Simulation summary

| crystal | space group | case | lab value | functional | result |
|---|---|---|---|---|---|
| TiNiAl | P4122 | - | - | r²SCAN | average volume per atom 13.8 Å³/atom |
| ordered Rb₀.₇₅K₁.₂₅S | P-43m | - | - | HSE06 | calculated direct gap E_g^dir 3.09 eV |
| Pt₂SrSi₂ | I4/mmm | - | - | r²SCAN | average volume per atom 18.6 Å³/atom |
| chalcopyrite SnZnSb₂ | - | - | density = 5.752 g/cm³ (chalcopyrite, X-ray) | r²SCAN | density 5.63 g cm⁻³; formation energy with respect to competing phases -38 meV per atom; cohesive energy per atom 2.57 eV atom⁻¹ |
| MoRbNS₂ | Cmcm | - | - | r2SCAN+rVV10 | ΔH_f -0.79 eV atom⁻¹ |
| orthorhombic perovskite FeNaF₃ | - | - | FeNaF3 (Cmcm): volume = 11.95 Å³/atom (300 K, diffraction) | r²SCAN | average volume per atom 12.0 Å³/atom |
| sodalite-type LaB₃C₃ | - | ISPIN = 1 | - | GGA-PBE | bulk modulus B_0 248 GPa |
| Ni₂EuAs₂ | I4/mmm | - | - | GGA-PBE | total magnetic moment per atom 0.00 Bohr magnetons per atom |
| CsPO₃ | Pnma | - | - | r²SCAN | density 3.55 g cm⁻³; formation energy with respect to competing phases 13 meV per atom; cohesive energy per atom 4.96 eV atom⁻¹ |
| AlBaH₃ | Cmcm | - | - | HSE06 | calculated direct gap E_g^dir 1.32 eV |
| Cs2PtC2 | P-3m1 | - | volume = 28.71 Å³/atom (diffraction) | GGA-PBE | average volume per atom 30.1 Å³/atom |
| AlSbO₃ | R-3 | - | - | GGA-PBE | density 3.93 g cm⁻³; formation energy with respect to competing phases -18 meV per atom; cohesive energy per atom 5.25 eV atom⁻¹ |
| Mn₃Ca₂Ba₂O₉ | P3 | - | - | r²SCAN | total magnetic moment per atom 0.00 Bohr magnetons per atom |
| V₂O₅ | Cc | - | V2O5 (Pmmn): volume = 12.65 Å³/atom (diffraction) | r²SCAN | average volume per atom 19.1 Å³/atom |
| Bi₂YbTe₄ | I4₁/amd | - | - | r²SCAN | ΔH_f -0.62 eV atom⁻¹ |
| BiSrO₂I | I4mm | - | - | r2SCAN+rVV10 | density 6.71 g cm⁻³; formation energy with respect to competing phases 51 meV per atom; cohesive energy per atom 4.31 eV atom⁻¹ |
| NbCrO₄ | I4₁md | - | - | r²SCAN | density 5.32 g cm⁻³; formation energy with respect to competing phases 7 meV per atom; cohesive energy per atom 6.25 eV atom⁻¹ |
| Ru₄NaKAs₄ | P4/mmm | - | - | r²SCAN | average volume per atom 19.7 Å³/atom |
| BaSiF₆ | F-43m | - | BaSiF6 (R-3m): volume = 13.08 Å³/atom (diffraction) | GGA-PBE | average volume per atom 16.5 Å³/atom |
| SrEuRh4P4 | P4/mmm | - | - | r²SCAN | total magnetic moment per atom 0.00 Bohr magnetons per atom |
| Al₄Ni₂MgSc | Amm2 | - | - | r²SCAN | shear modulus G 66 GPa; Young's modulus E 164 GPa |
| HgBaO₂ | R-3m | - | - | r2SCAN+rVV10 | density 6.57 g cm⁻³; formation energy with respect to competing phases -127 meV per atom; cohesive energy per atom 3.96 eV atom⁻¹ |
| LaGeAsO₆ | P312 | - | - | HSE06 | calculated direct gap E_g^dir 6.06 eV |
| Fe₂CsF₇ | P4/mmm | - | - | GGA-PBE | total magnetic moment per atom 0.00 Bohr magnetons per atom |
| MnMgS₂ | C2/c | - | - | r²SCAN | largest altermagnetic splitting between spin-up and spin-down bands 0.53 eV; average altermagnetic spin splitting 0.061 eV; energy gain of the most stable altermagnetic configuration over the lowest non-altermagnetic one 14.6 meV per magnetic atom |
| CaSnS2 | P4/nmm | - | - | HSE06 | calculated band-gap energy 0.75 eV |
| Cd₂Ba₃As₄ | C2/m | - | - | r²SCAN | total magnetic moment per atom 0.00 Bohr magnetons per atom |
| CrCu₂KCl₆ | R-3 | - | - | GGA-PBE | average volume per atom 26.0 Å³/atom |
| Al₂ZnTe₄ | I-42m | - | - | HSE06 | calculated band-gap energy 2.24 eV |
| KMn₂O₄B | C2 | start: HSE06 | - | G₀W₀@HSE06 | G₀W₀(HSE06) fundamental gap 4.71 eV; spin-conserving E_g^dir (G0W0/HSE06) 4.83 eV; CBM exchange splitting (G0W0, HSE06 starting point) 0.00 eV; energy separation between spin-up and spin-down valence band maxima from one-shot GW on HSE06 0.00 eV |
| Mg₉Sr₃As₈ | P-3m1 | - | - | r²SCAN | density 3.71 g cm⁻³; formation energy with respect to competing phases 27 meV per atom; cohesive energy per atom 3.23 eV atom⁻¹ |
| ThLiON | R-3m | - | - | an optimally tuned hybrid (PBE-based, with a spin-orbit correction) | excess of the minimum direct energy gap over E_g as predicted by the optimally tuned hybrid 0.08 eV |